First-principles data

crystal; space group; case; method; remark; result; experiment
fct FePt; -; -; DFT-LDA; -; formation energy -0.18 eV atom⁻¹; formation enthalpy -45.9 kJ/mol, or -0.238 eV per atom (give or take 0.02)
MgO6V2; C2/m; -; HSE06 hybrid DFT; -; volume 13.2 Å³ per atom; volume 11.28 Å³/atom (diffraction)
Ag3F7Hf; Cm; -; LC-ωPBE; -; calculated minimum direct band gap 9.662 eV; -
Si6TaW2; C222; -; HISS; -; calculated VBM–CBM gap 0.00 eV; -
Bi3O8Sb; P-1; -; r2SCAN meta-GGA; -; volume 13.7 Å³ per atom; -
GeO8Si2Sn; Cmm2; -; DFT (PBEsol); -; volume 9.3 Å³ per atom; -
IrPt; Pmmn; -; rMS-RPBEl; -; "density of electronic states g(E) within roughly 0.2 eV on either side of the Fermi level 1.072 states/eV per atom; ⟨v_F⟩ 4.189 10⁵ m/s"; -
Li2RuIn; F-43m; -; HSE06 hybrid DFT; -; "density of electronic states g(E) within roughly 0.2 eV on either side of the Fermi level 0.397 states/eV per atom; ⟨v_F⟩ 5.622 10⁵ m/s; Voigt–Reuss–Hill shear modulus 28.19 GPa; Hill Young's modulus E_H 75.81 GPa; c11 96.45 GPa; c12 73.78 GPa"; -
PdAg3N; Pm-3m; -; r2SCAN+rVV10; -; density of electronic states g(E) within roughly 0.2 eV on either side of the Fermi level 0.110 states/eV per atom; -
CuSnS3; R-3; -; rVV10; -; "c33 35.92 GPa; c44 6.01 GPa; Poisson's ratio (Hill) 0.345"; -
CMo3NTi; Imm2; -; vdW-DF-cx; -; density of electronic states g(E) within roughly 0.2 eV on either side of the Fermi level 0.499 states/eV per atom; -
Al2As3Ga2Sb; Cmm2; -; r2SCAN meta-GGA; -; volume 24.3 Å³ per atom; -
Cu4S3Se3Zr2; Cm; (001) in-plane biaxial strain of -3%; r2SCAN meta-GGA; -; "strain-induced change in total energy 13.28 meV/atom; half-trace of the in-plane stress tensor (compression negative) -3.672 GPa"; -
Al2LiLu3; P4/mmm; -; PET-MAD-S 1.6 (machine-learned potential); -; formation energy -0.27 eV atom⁻¹; -
Cd3SSe4Sn2; R3m; -; r2SCAN meta-GGA; -; volume 24.1 Å³ per atom; -
1T-Se2V; P-3m1; -; DFT-LDA; -; total magnetic moment per atom 0.06 μ_B/atom; -
AgAlScY; F-43m; -; OFR2; -; formation energy -0.36 eV atom⁻¹; -
Al3NbTi2; P-3m1; -; DFT (PBEsol); -; "c33 286.5 GPa; c44 44.58 GPa; orientationally averaged unscreened plasma frequency 3.449 eV; Drude plasma frequency for light polarized in the basal plane 3.242 eV; Drude ħω_p (c-axis component) 3.829 eV; direction-averaged resistivity scaling figure of merit (ρ_0λ) 15.84 10⁻¹⁶ Ω m²"; -
half-Heusler CoMnTe; -; -; DFT (PBEsol); -; wavenumber of the lowest-lying optical phonon at the Brillouin zone centre (negative if imaginary) 186.2 cm⁻¹; -
V2W; I4/mmm; -; DFT (PBEsol); -; "basal-plane ρλ 4.535 10⁻¹⁶ Ω m²; ρ_0λ along c 5.851 10⁻¹⁶ Ω m²"; -
Cu4GeHg2S8Si; Pm; uniaxially strained by +1% along [100], zero transverse strain; CAM-B3LYP; -; calculated VBM–CBM gap 4.25 eV; -
B2CrV; Amm2; -; HSE12s; without LO-TO splitting; highest Γ-point phonon frequency 806 cm⁻¹; -
Sr2IrH5; I4mm; -; evGW@r2SCAN; -; calculated VBM–CBM gap 1.81 eV; -
MnV4W; F-43m; -; r2SCAN meta-GGA; -; "density ρ 8.812 g/cm3; average distance from each atom to its closest neighbor 2.585 angstrom; cell length a 6.935 angstrom; average of the 16 shortest interatomic distances from the Mn site 2.908 angstrom"; -
CdMgO3Zn; P3m1; -; MN15-L; -; CBM effective mass 0.21 mₑ; -
LiNSeTh; R-3m; -; MACE-MPA-0+D3(BJ) (machine-learned potential); -; "c44 46.02 GPa; Poisson's ratio (Hill) 0.281; isotropic aggregate V_P 4.562 km s⁻¹; polycrystalline transverse sound velocity 2.520 km s⁻¹; Debye temperature (elastic) 314.6 K"; -
As2Ga3N; I-4m2; (001) in-plane biaxial strain of +0.5%; DFT (PBEsol); -; calculated VBM–CBM gap 0.00 eV; -
wurtzite BeS; P63mc; -1% biaxial strain in the (0001) plane; DFT (PBEsol); without LO-TO splitting; highest Γ-point phonon frequency 622 cm⁻¹; -
Al4As3P; Pmm2; -; r2SCAN meta-GGA; without LO-TO splitting; highest Γ-point phonon frequency 420 cm⁻¹; -
CdCo2Ge2; C2/m; -; HSE06 hybrid DFT; -; volume 14.5 Å³ per atom; -
As2B2InSb; Imm2; -; HSE12s; -; calculated VBM–CBM gap 0.00 eV; -
In3LaPt; I4mm; (001) in-plane biaxial strain of -2%; DFT (PBEsol); -; volume 23.8 Å³ per atom; -